At the PET-OMAD-S (machine-learned potential) level, cubic K in Im-3m shows a cell volume per atom of 71 Å3/atom. In experiments on K (Im-3m), the volume is 71.77 Å³/atom (66 K, diffraction).
At the PET-OMat-S (machine-learned potential) level, Fe3Li in Pm-3m shows a cell volume per atom of 12 Å3/atom.
According to DFT (PBEsol), monoclinic TiNbAs<sub>2</sub>Cl<sub>2</sub> in P2/m has a cell volume per atom of 19 Å3/atom.
According to DFT (PBEsol), trigonal cadmium magnesium sulfide Cd<sub>2</sub>MgS<sub>3</sub> in P3m1 (+2.4% biaxial strain parallel to (0001)) has a cell volume per atom of 25 Å3/atom.
According to PET-OMat-S (machine-learned potential), rhombohedral Si<sub>5</sub>C<sub>4</sub>Ge in R3m (at p = 7.5 GPa) has a cell volume per atom of 12 Å3/atom.
At the MACE-MPA-0 (machine-learned potential) level, trigonal Ag<sub>6</sub>TeSe<sub>5</sub> in P3m1 shows a cell volume per atom of 27 Å3/atom.
At the PET-OMAD-S (machine-learned potential) level, cubic copper selenide Cu<sub>2</sub>Se in Pn-3m shows a cell volume per atom of 23 Å3/atom. In experiments on Cu2Se (F-43m), the volume is 16.60 Å³/atom (diffraction).
At the MACE-MPA-0 (machine-learned potential) level, tetragonal tantalum niobium sulfide TaNbS<sub>5</sub> in I4mm shows a cell volume per atom of 35 Å3/atom.
At the MACE-MPA-0+D3(BJ) (machine-learned potential) level, rhombohedral Na<sub>2</sub>ClBr in R-3m shows a cell volume per atom of 24 Å3/atom.
According to DFT (LDA), cubic perovskite CsCdF3 in Pm-3m (+2% biaxial strain in the (111) plane) has a cell volume per atom of 17 Å3/atom.
At the SevenNet-0+D3(BJ) (machine-learned potential) level, Mo2SSeTe2 in P3m1, #156 (biaxially strained by -0.75% in the (0001) plane) shows a cell volume per atom of 21 Å3/atom.
According to PET-MAD-S 1.6 (machine-learned potential), α-Zr in P63/mmc has a cell volume per atom of 24 Å3/atom. As measured, it has a volume of 23.28 Å³/atom (diffraction).
According to DFT (PBEsol), tetragonal barium zirconium tantalum oxide Ba<sub>2</sub>ZrTaO<sub>6</sub> in P4/mmm (uniaxially strained by -1% along [100]) has a cell volume per atom of 14 Å3/atom.
At the PET-OMat-S (machine-learned potential) level, L11 PtCu in R-3m (+1% uniaxial strain along [0001]) shows a cell volume per atom of 14 Å3/atom.
According to DFT (PBEsol), vacancy-ordered double perovskite Cs<sub>2</sub>TeCl<sub>6</sub> (+2% biaxial strain parallel to (001)) has a cell volume per atom of 32 Å3/atom. In experiments on unstrained Cs2TeCl6 (Fm-3m), the volume is 31.65 Å³/atom (diffraction).
At the DFT (PBEsol) level, hexagonal Fe-Sn compound Fe<sub>3</sub>Sn in P6<sub>3</sub>/mmc (ferromagnetic order) shows a cell volume per atom of 13 Å3/atom. In the lab, Fe3Sn (P63/mmc) shows a volume of 13.98 Å³/atom (diffraction).
At the SevenNet-0 (machine-learned potential) level, cubic Ti in Im-3m shows a cell volume per atom of 17 Å3/atom. In experiments on it, the volume is 17.68 Å³/atom (298 K, diffraction).
At the DFT (r2SCAN) level, monoclinic magnesium zinc selenide MgZnSe<sub>2</sub> in Cm (-0.8% biaxial strain parallel to (100)) shows a cell volume per atom of 24 Å3/atom.
According to PET-OMat-S (machine-learned potential), tetragonal hafnium titanium nitride HfTiN<sub>2</sub> in P4/mmm (-1.5% biaxial strain parallel to (001)) has a cell volume per atom of 11 Å3/atom.
According to DFT (PBE), tetragonal lead tin titanium oxide Pb<sub>2</sub>SnTiO<sub>6</sub> in P4/mmm has a cell volume per atom of 13 Å3/atom.
According to DFT (PBEsol), orthorhombic tin carbide SnC in Pnnm has a cell volume per atom of 16 Å3/atom.
At the rigid-ion Morse (force field) level, ilmenite-type MgTiO<sub>3</sub> shows a cell volume per atom of 11 Å3/atom. As measured, it has a volume of 10.26 Å³/atom (diffraction).
At the PET-MAD-S 1.6+D3(BJ) (machine-learned potential) level, tetragonal K<sub>2</sub>SbNbO<sub>6</sub> in P4/mmm shows a cell volume per atom of 13 Å3/atom.
According to RPBE, NiTi martensite has a cell volume per atom of 14 Å3/atom. As measured, it has a volume of 13.70 Å³/atom (diffraction).